Simulation summary

* UPt2Sn intermetallic [#194]: r²SCAN electronic DOS in a window of about ±0.2 eV centered on the Fermi energy 1.161 states/eV per atom, spin polarization near E_F 38.64 %, maximum local spin moment 1.897 μB
* full-Heusler Co2FeAl, +2.4% biaxial strain in (110), no Poisson relaxation: r²SCAN electronic DOS in a window of about ±0.2 eV centered on the Fermi energy 0.407 states/eV per atom, Fermi-surface average of v_F 4.615 10⁵ m/s, spin polarization near E_F -7.60 %, maximum local spin moment 2.986 μB, element-resolved orbital moment for the most magnetic element 0.039 μB, energy difference ΔE with respect to the unstrained lattice 19.11 meV atom⁻¹ [measured: CoFe0.5Al0.5 (Pm-3m): ordered moment = 2.68 μB (film, 10 nm, for Fe, 300 K, XMCD sum rules)]
* titanium iron nitride Ti7FeN2 [#225]: r²SCAN (remark: not the ground state) electronic DOS in a window of about ±0.2 eV centered on the Fermi energy 0.740 states/eV per atom, spin polarization near E_F 15.50 %, shear modulus (VRH average) 100.2 GPa, isotropic Young's modulus in the Voigt–Reuss–Hill (VRH) scheme 251.1 GPa, elastic stiffness constant C11 295.9 GPa, elastic stiffness constant C12 106.7 GPa
* Au4Pb intermetallic [#139]: r²SCAN electronic DOS in a window of about ±0.2 eV centered on the Fermi energy 0.312 states/eV per atom
* molybdenum chromium carbide MoCr2C [#63]: WC electronic DOS in a window of about ±0.2 eV centered on the Fermi energy 0.737 states/eV per atom
* MoZrCN [#99]: LDA electronic DOS in a window of about ±0.2 eV centered on the Fermi energy 0.564 states/eV per atom
* AuAsSe [#11], under 3 GPa: optB88-vdW (remark: doubtful) electronic DOS in a window of about ±0.2 eV centered on the Fermi energy 0.391 states/eV per atom
* ordered CoS0.5Se0.5 [#122]: PBEsol electronic DOS in a window of about ±0.2 eV centered on the Fermi energy 1.005 states/eV per atom
* SmIn2O4Cl [P4/mmm], on the lattice of SmBi2O4Cl: PBEsol electronic DOS in a window of about ±0.2 eV centered on the Fermi energy 0.603 states/eV per atom, spin polarization near E_F 92.22 %, maximum local spin moment 4.918 μB
* Ti2NbAl5 [I4/mmm], +6.75% shear strain between [100] and [001]: r2SCAN+rVV10 electronic DOS in a window of about ±0.2 eV centered on the Fermi energy 0.578 states/eV per atom
* strontium nickel phosphide SrNi2P2 [#139], +2.4% biaxial strain in (110), no Poisson relaxation: HSE06 electronic DOS in a window of about ±0.2 eV centered on the Fermi energy 0.435 states/eV per atom, energy difference ΔE with respect to the unstrained lattice 8.924 meV atom⁻¹, mean biaxial stress (tension positive) 3.455 GPa
* Zr2Mo2CrC5 [R3m], +2% uniaxial strain along [0001], other dimensions held: r²SCAN electronic DOS in a window of about ±0.2 eV centered on the Fermi energy 0.254 states/eV per atom, spin polarization near E_F 10.36 %, maximum local spin moment 2.292 μB, energy difference ΔE with respect to the unstrained lattice 6.282 meV atom⁻¹, uniaxial normal stress (compression negative) 8.917 GPa
* rhodium oxide RhO2 [#166], at the lattice parameters of CoO2: LDA electronic DOS in a window of about ±0.2 eV centered on the Fermi energy 1.155 states/eV per atom, Fermi-surface average of v_F 1.436 10⁵ m/s, spin polarization near E_F -7.20 %, maximum local spin moment 0.237 μB
* iridium silicide Ir3Si [#140]: HSE06 electronic DOS in a window of about ±0.2 eV centered on the Fermi energy 0.391 states/eV per atom
* neodymium copper oxide Nd2CuO4 [#139], under 1.5 GPa: PBEsol electronic DOS in a window of about ±0.2 eV centered on the Fermi energy 1.668 states/eV per atom, spin polarization near E_F 95.43 %, maximum local spin moment 2.711 μB [measured: Nd2CuO4 (I4/mmm): ordered moment = 1.3 μB (for Nd, roughly, at 0.4 K, by neutron scattering, on a single crystal)]
* La2Sn2Ge [Cmcm]: r²SCAN electronic DOS in a window of about ±0.2 eV centered on the Fermi energy 0.648 states/eV per atom
* Ba4PtSeI2 [#10]: PBEsol electronic DOS in a window of about ±0.2 eV centered on the Fermi energy 0.802 states/eV per atom
* chromium fluoride CrF3 [#221]: optB86b-vdW+U electronic DOS in a window of about ±0.2 eV centered on the Fermi energy 0.701 states/eV per atom, Fermi-surface average of v_F 1.697 10⁵ m/s, spin polarization near E_F 93.75 %, maximum local spin moment 3.443 μB [measured: CrF3 (rhombohedral VF3 type, R-3c): ordered moment = 3 μB (for Cr, neutron diffraction)]
* ZrMnZn3Hg [R3m], +1.6% uniaxial strain along [0001]: MVS electronic DOS in a window of about ±0.2 eV centered on the Fermi energy 0.574 states/eV per atom, spin polarization near E_F -19.45 %, maximum local spin moment 3.759 μB
* TiNi4Au intermetallic [#216], under 10 GPa: OFR2 electronic DOS in a window of about ±0.2 eV centered on the Fermi energy 0.601 states/eV per atom
* Ta4GaGeC2 [#187], at the lattice parameters of V4GaGeC2: LAK electronic DOS in a window of about ±0.2 eV centered on the Fermi energy 0.289 states/eV per atom
* platinum nickel silicide PtNiSi [#129]: TPSS electronic DOS in a window of about ±0.2 eV centered on the Fermi energy 0.112 states/eV per atom
* Ti3Mo5 intermetallic [#123], (110) biaxial strain, ε = +2.4%: r2SCAN+SOC electronic DOS in a window of about ±0.2 eV centered on the Fermi energy 1.055 states/eV per atom, mean biaxial stress (tension positive) 4.873 GPa
* ScZrCoSi2 [C2/m]: PBEsol electronic DOS in a window of about ±0.2 eV centered on the Fermi energy 0.562 states/eV per atom
* niobium aluminum nitride Nb2AlN [#194], (10-10) biaxial strain, ε = +2.4%: r2SCAN+SOC electronic DOS in a window of about ±0.2 eV centered on the Fermi energy 0.280 states/eV per atom
* Nb3TeSe5 [#8]: r²SCAN electronic DOS in a window of about ±0.2 eV centered on the Fermi energy 0.390 states/eV per atom
* La2In2Ge [Cmcm], on the lattice of La2Al2Ge: PBEsol electronic DOS in a window of about ±0.2 eV centered on the Fermi energy 0.670 states/eV per atom
* cubic Laves phase PuPt2: WC electronic DOS in a window of about ±0.2 eV centered on the Fermi energy 2.666 states/eV per atom, spin polarization near E_F 85.41 %, maximum local spin moment 4.893 μB
* ordered Ge0.5Sn0.5TiC [#119]: PBEsol electronic DOS in a window of about ±0.2 eV centered on the Fermi energy 0.773 states/eV per atom
* tungsten nitride WN2 [#166]: PBEsol electronic DOS in a window of about ±0.2 eV centered on the Fermi energy 0.318 states/eV per atom, Fermi-surface average of v_F 5.558 10⁵ m/s, shear modulus (VRH average) 76.79 GPa, isotropic Young's modulus in the Voigt–Reuss–Hill (VRH) scheme 214.2 GPa, elastic stiffness constant C11 415.9 GPa, elastic stiffness constant C12 301.9 GPa
* ZrIr2Au intermetallic [#123]: r²SCAN electronic DOS in a window of about ±0.2 eV centered on the Fermi energy 0.734 states/eV per atom, Fermi-surface average of v_F 3.448 10⁵ m/s
* Cu2NiSn intermetallic [#123], -4.5% [110] uniaxial strain: HSE06 electronic DOS in a window of about ±0.2 eV centered on the Fermi energy 0.284 states/eV per atom, Fermi-surface average of v_F 10.18 10⁵ m/s, energy difference ΔE with respect to the unstrained lattice 19.85 meV atom⁻¹, uniaxial normal stress (compression negative) -10.94 GPa